AlGa2P3(100) surface in Cmc21, #36, slab thickness = 17.5 Å
functional: PBE0@PBE
computed band gap: 2.96 eV

GaAl5N3As3 in P3m1, #156, Hg_Al defect (site 5 of 5), Hg doping level: 5%
functional: r2SCAN+rVV10
density of states within about 0.4 eV of the Fermi level: 0.077 states/eV per atom

Cr3Te4(001) surface in C2/m, #12, slab thickness = 6.1 Å
functional: PET-OMat-S (machine-learned potential)
surface energy: 0.61 J/m2

CdP2 in Pna21, (010) surface, 11.0 Å film
functional: PBE
ionization potential: 4.80 eV

Cu, (111) film, about 10 Å thick, with Pd for the outermost Cu
functional: revPBE
density of states within about 0.2 eV of the Fermi level: 0.399 states/eV per atom

gallium(II) sulfide in R-3m, #166
functional: rev-vdW-DF2
computed smallest direct gap: 1.379 eV
observed: GaS (3-layer polytype, R-3m): band gap = 2.55 eV (film, room-temperature photoluminescence)

SnSi2Ge3 in P3m1, #156, B_Si defect (site 2 of 2), 1/8 substitution
functional: PBEsol
density of states within about 0.4 eV of the Fermi level: 0.098 states/eV per atom

Ti2SiGe in C2/m
functional: r2SCAN
density of states within about 0.2 eV of the Fermi level: 0.511 states/eV per atom
mean Fermi velocity: 3.591 10⁵ m/s